## tetragonal Na2ScBiSb (No. 129), +2.4% (001) biaxial strain
DFT-PBE results
mean density of states in a window of roughly ±0.2 eV centred on EF: 0.862 states/eV per atom

## trigonal GaAlNAs (No. 156)
PET-OMAD-S (machine-learned potential) results
volume: 16 Å^3/atom

## anti-NiAs-type NbN, (10-10) biaxial strain, ε∥ = -3%, ε⊥ = 0
PET-OMAD-S (machine-learned potential) results
strain energy: 43.78 meV/atom
mean biaxial stress (tension positive): -24.14 GPa

## rutile MgF2 (No. 136), under 5 GPa pressure
DFT-r2SCAN results
volume: 10 Å^3/atom
expt.: MgF2 (P42/mnm) at ambient pressure: volume = 10.73 Å³/atom (diffraction)

## CoO2, two-dimensional (2D) nanosheet, uniaxially strained in-plane by +3.2%, normal to a shortest lattice vector, remaining dimensions unchanged
DFT-r2SCAN results
EA: 7.9 eV

## rhombohedral BiSbSe2Te (No. 160)
PBEsol+D3 results
min. optical phonon freq. at Γ (imag. as negative): 59.05 1/cm

## GaN, +1.5% (11-20) biaxial strain
DFT-PBEsol results
strain energy: 6.080 meV/atom
mean biaxial stress (tension positive): 5.525 GPa

## cubic BaZrO3, -0.75% (001) biaxial strain
DFT-PBE results
remark: without LO-TO splitting
ω_max(Γ): 490 1/cm
expt.: unstrained BaZrO3 (cubic perovskite, Pm-3m): highest zone-centre phonon = 520 cm⁻¹ (ceramic, IR spectroscopy)